First-principles data

monoclinic ZrGeSi2O8 (C2, #5) was studied in DFT-PBEsol, where its V/N equals 16.9 Å³/atom.
Within TPSS, trigonal Hf3SiNb2N6 (P-3m1, #164) (ε_[11-20] = +1.5%, uniaxial) is found to have a V/N of 11.0 Å³/atom.
Within GFN1-xTB (tight binding), monoclinic GaAl3As3Sb (Cm, #8) is found to have a V/N of 23.2 Å³/atom.
Mg6S2SeTe3 (Cm) was studied in SevenNet-0 (machine-learned potential), where its V/N equals 28.9 Å³/atom.
Within PET-OMat-S (machine-learned potential), PbCrO2 (P4/mmm) is found to have a V/N of 15.0 Å³/atom.
Within SevenNet-l3i5+D3(BJ) (machine-learned potential), BaSrZrHfO6 (Pmmm) (at 2.5 GPa) is found to have a V/N of 14.3 Å³/atom.
tetragonal Cs2SbCl6 (I41/amd, #141) (under biaxial strain of -1.5% in the (100) plane) was studied in MACE-MPA-0 (machine-learned potential), where its V/N equals 35.8 Å³/atom.
Within DFT-PBE, Ruddlesden-Popper Ba3Zr2S7 (I4/mmm, #139) is found to have a V/N of 27.1 Å³/atom. Experimentally, it has a volume of 26.55 Å³/atom (295 K, diffraction).